{"formula": "ordered KTa0.5Nb0.5O3", "sg": "Fm-3m", "expt.": "KTa0.5Nb0.5O3 (alloy): band gap = 3.6 eV", "xc": "HSE06 hybrid DFT", "computed energy gap [eV]": 3.1}
{"formula": "Bi2Te3-type indium(III) telluride", "sg": "R-3m", "expt.": "In2Te3 (sphalerite, high-temperature, F-43m): band gap = 1.0 eV (298 K, approximate)", "xc": "revPBE", "computed energy gap [eV]": 0.0}
{"formula": "GaAu2Ag", "sg": "F-43m", "xc": "DFT (PBE)", "remark": "doubtful: it includes the strain energy of another functional's geometry", "enthalpy of formation [eV per atom]": 0.0}
{"formula": "CaCdBr4", "sg": "C2/m", "xc": "PET-OMat-S+D3(BJ) (machine-learned potential)", "enthalpy of formation [eV per atom]": -1.7}
{"formula": "MnAsTe3", "sg": "C2/m", "xc": "rev-vdW-DF2", "D_calc [g/cm³]": 6.247, "nearest-neighbor distance averaged over all atoms [angstrom]": 2.628, "unit cell dimension a [angstrom]": 7.162, "cell parameter along the b axis [angstrom]": 11.97, "length of lattice vector c [angstrom]": 6.726, "lattice angle β of the conventional cell [deg]": 109.0}
{"formula": "1T'-TaTe2", "sg": "C2/m", "case": "-1.5% biaxial strain in the (001) plane", "xc": "rev-vdW-DF2", "N(E) within ~0.2 eV of E_F [states/eV per atom]": 0.352, "elastic strain energy [meV/atom]": 4.219, "mean biaxial stress (tension positive) [GPa]": -1.788}
{"formula": "rock-salt vanadium carbide", "case": "+1.6% biaxial strain in the (001) plane", "expt.": "unstrained VC (Fm-3m): volume = 9.14 Å³/atom (diffraction)", "xc": "GFN1-xTB (tight binding)", "volume [Å3/atom]": 9}
{"formula": "ordered W0.5Mo0.5O3", "sg": "P4mm", "case": "-2.4% biaxial strain in the (001) plane, other dimensions held", "xc": "DFT (PBEsol)", "remark": "doubtful: the gap is so narrow that the bands may be crossed or inverted", "computed energy gap [eV]": 0.1}
{"formula": "alpha-silicon nitride", "case": "-2% uniaxial strain along [1-100]", "xc": "DFT (PBEsol)", "elastic strain energy [meV/atom]": 4.339, "uniaxial normal stress (compression negative) [GPa]": -6.532}
{"formula": "M'-lutetium tantalate", "case": "at 5 GPa", "xc": "WC", "remark": "doubtful: it includes the strain energy of another functional's geometry", "ΔH relative to P-4m2 [meV/atom]": -146.3}
{"formula": "NaHHf2O5", "sg": "Cm", "xc": "DFT (PBE)", "remark": "doubtful: it includes the strain energy of another functional's geometry", "enthalpy of formation [eV per atom]": -2.7}
{"formula": "Zr2W3N5", "sg": "R-3m", "xc": "MACE-MPA-0 (machine-learned potential)", "remark": "without LO-TO splitting", "highest Γ-point phonon frequency [cm^-1]": 519}
{"formula": "GaB3N3P", "sg": "Pmm2", "xc": "rev-vdW-DF2", "unit cell dimension a [angstrom]": 2.813, "cell parameter along the b axis [angstrom]": 6.616, "length of lattice vector c [angstrom]": 5.065, "D_calc [g/cm³]": 3.085, "nearest-neighbor distance averaged over all atoms [angstrom]": 1.553, "shortest P–X distance (X in the first shell) [angstrom]": 1.780}
{"formula": "In3NAs2", "sg": "Imm2", "case": "+1% biaxial strain in the (001) plane", "xc": "WC", "computed energy gap [eV]": 0.0}
{"formula": "HfZrO4", "sg": "I41/a", "case": "-2.4% uniaxial strain along [001]", "xc": "DFT (PBEsol)", "unit cell dimension a [angstrom]": 5.062, "length of lattice vector c [angstrom]": 10.06, "D_calc [g/cm³]": 8.598, "nearest-neighbor distance averaged over all atoms [angstrom]": 2.071, "shortest Zr–X distance (X in the first shell) [angstrom]": 2.087, "longest Zr–neighbour distance in the first coordination sphere [angstrom]": 2.087}
{"formula": "Sr2ZrTiO6", "sg": "Fm-3m", "xc": "DFT (PBEsol)", "computed energy gap [eV]": 2.4}
{"formula": "ZrHfLaRbO6", "sg": "Cm", "case": "+4.5% shear strain between [010] and [001]", "xc": "DFT (PBE)", "remark": "doubtful", "m_e* [m_e]": 0.78}
{"formula": "SnSiO4", "sg": "Ima2", "xc": "MACE-MPA-0 (machine-learned potential)", "remark": "without LO-TO splitting", "highest Γ-point phonon frequency [cm^-1]": 1047}
{"formula": "CsCl-type FeTi", "case": "at 4 GPa", "expt.": "FeTi (Pm-3m) at ambient pressure: volume = 13.18 Å³/atom (diffraction)", "xc": "MACE-MPA-0 (machine-learned potential)", "volume [Å3/atom]": 13}
{"formula": "ordered Sb2Se0.5Te2.5", "sg": "P1", "xc": "r2SCAN meta-GGA", "remark": "doubtful: the gap is so narrow that the bands may be inverted", "m_e* [m_e]": 0.20}
{"formula": "GeFe2O4", "sg": "I-42m", "expt.": "GeFe2O4 (Fd-3m): ordered moment = 3 μB (for Fe, give or take 0.1, in a non-coplanar order with six propagation vectors, by neutron diffraction, on a single crystal)", "xc": "DFT (PBEsol)", "remark": "not the ground state", "N(E) within ~0.2 eV of E_F [states/eV per atom]": 0.697, "spin polarization near the Fermi level [%]": -99.44, "maximum atom-resolved spin moment [Bohr magnetons]": 3.574}
{"formula": "PtGe", "sg": "P213", "xc": "DFT (PBE)", "N(E) within ~0.4 eV of E_F [states/eV per atom]": 0.305, "Γ-point frequency of the computational cell's topmost phonon branch [cm^-1]": 178.1}
{"formula": "rhodium(III) oxide", "sg": "R-3c", "case": "+1.6% biaxial strain in the (0001) plane", "expt.": "unstrained Rh2O3 (I, R-3c): band gap = 1.4 eV", "xc": "HSE06@PBE", "computed energy gap [eV]": 1.8}
{"formula": "ordered Mg0.5Zn0.5O", "sg": "Pmn2_1", "expt.": "Mg0.5Zn0.5O (alloy, P63mc): band gap = 4.5 eV (film)", "xc": "DFT (PBE)", "computed minimum direct energy gap [eV]": 1.664}
{"formula": "VMo2HfO8", "sg": "P-4m2", "xc": "PET-OMat-S (machine-learned potential)", "remark": "doubtful: it relaxed to a cell whose proportions differ from the given one's by over 8%", "volume [Å3/atom]": 13}
{"formula": "AlCd3Ni3As", "sg": "Pmm2", "case": "at 2.5 GPa", "xc": "DFT (PBEsol)", "unit cell dimension a [angstrom]": 3.545, "cell parameter along the b axis [angstrom]": 8.226, "length of lattice vector c [angstrom]": 4.110, "D_calc [g/cm³]": 8.524, "nearest-neighbor distance averaged over all atoms [angstrom]": 2.566, "shortest Ni–X distance (X in the first shell) [angstrom]": 2.500}
{"formula": "copper aluminum oxide", "sg": "R-3m", "case": "on the lattice of CuCrO2", "expt.": "unstrained CuAlO2 (delafossite 3R, R-3m): hole mass = 0.9 m_e (single crystal, in the basal plane, 300 K, ARPES)", "xc": "DFT (PBE)", "remark": "doubtful", "hole eff. mass (directional harmonic avg.) [m_e]": 2.761}
{"formula": "SnSi5", "sg": "P3m1", "case": "-0.5% biaxial strain in the (0001) plane", "xc": "DFT (PBE)", "ε_zz (z normal to the (0001) plane) [%]": 0.206}
{"formula": "NbSnPb2O6", "sg": "P4/mmm", "xc": "DFT (PBE)", "N(E) within ~0.2 eV of E_F [states/eV per atom]": 0.276}
{"formula": "ordered Ba0.5Ca0.5ZrO3", "sg": "Imm2", "case": "-0.75% uniaxial strain along [100]", "xc": "PET-OMat-S (machine-learned potential)", "elastic strain energy [meV/atom]": 0.529, "uniaxial normal stress (compression negative) [GPa]": -1.567}
{"formula": "GaY3N4", "sg": "P3m1", "case": "at 16 GPa", "xc": "DFT-LDA", "volume [Å3/atom]": 14}
{"formula": "La3Y3TaNbO14", "sg": "P1", "case": "+1.6% biaxial strain in the (001) plane", "xc": "SCAN", "hole eff. mass (directional harmonic avg.) [m_e]": 2.078}